Simulation summary

| Crystal | Space group | System | Method | Remark | Result | expt. |
|---|---|---|---|---|---|---|
| rutile hafnium oxide | - | (001) plane strained biaxially by -1.5% | DFT-LDA | - | volume 11.8 Å³/atom | unstrained HfO2 (P21/c): volume = 11.53 Å³/atom (diffraction) |
| La2YMn2O7 | Cmcm | - | PBE+U | - | formation energy -3.12 eV/atom | - |
| NbN | P63mc | - | DFT (PBE) | doubtful: it includes the strain energy of another functional's geometry | energy relative to the rocksalt structure 201.9 meV/atom | - |
| tetragonal CaSn₂ZnO₄ | P4mm, tetragonal | - | AM05 | doubtful | mean electron effective mass 0.59 m_e | - |
| rhombohedral nickel bromide | R3̄m, rhombohedral | at 3 GPa | DFT-LDA | - | largest spin moment on one atom 1.286 μB | NiBr2 (CdCl2 type, R-3m) at ambient pressure: ordered moment = 2 μB (for Ni) |
| tetragonal Ba₂CaReS₆ | I4/m, tetragonal | - | PET-OMAD-S (machine-learned potential) | - | volume 23.9 Å³/atom | - |
| trigonal AuCuSn₂ | P3̄m1, trigonal | uniaxial strain ∥ [0001]: -1.2% | PET-OMAD-S (machine-learned potential) | - | volume 20.2 Å³/atom | - |
| cubic perovskite BiAlO3 | Pm-3m | - | DFT (PBEsol) | - | theoretical smallest direct gap 1.864 eV | - |
| tetragonal LaZnPO | P4/nmm, tetragonal | (100) plane strained biaxially by +1% | HSE06@PBE | - | theoretical smallest direct gap 1.453 eV | unstrained LaZnPO (P4/nmm): band gap = 1.5 eV (approximate) |
| TiNiSi | P-62m | - | PET-OMat-S (machine-learned potential) | - | bulk modulus 166 GPa | - |
| trigonal MnNiAs₂ | P3̄m1, trigonal | -3.6% (0001) biaxial strain, out-of-plane dimension fixed | MACE-MPA-0 (machine-learned potential) | not the ground state; doubtful: it relaxed to a cell whose proportions differ from the given one's by over 8% | energy relative to the unstrained cell 29.49 meV/atom; mean in-plane stress, positive in tension -7.815 GPa | - |
| trigonal Ba₃SrTa₂O₉ | P3̄m1, trigonal | -4.5% (0001) biaxial strain, out-of-plane dimension fixed | DFT-LDA | doubtful | hole mass (harmonic mean over directions) 1.354 m_e | - |
| rhombohedral SrHfP₂ | R3̄m, rhombohedral | - | DFT (PBEsol) | - | bulk modulus 84 GPa | - |
| monoclinic PtPd₂NiSi₄ | Pm, monoclinic | uniaxial strain ∥ [100]: +1% | MACE-MPA-0 (machine-learned potential) | - | volume 14.3 Å³/atom | - |
| cubic silicon nitride | - | - | r²SCAN+D3(BJ) | - | mean electron effective mass 0.38 m_e | Si3N4 (amorphous): electron mass = 0.5 m_e (film, approximate value) |
| rhombohedral zirconium silicate | R3̄m, rhombohedral | - | DFT (PBE) | - | density 2.216 g/cm³; mean distance to the nearest neighbour 1.756 Å; lattice constant a 5.547 Å; lattice constant c 30.93 Å; mean distance from the Zr site to its 4 nearest neighbours 1.933 Å | ZrSiO4 (zircon (high), I41/amd): density = 4.68 g/cm³ |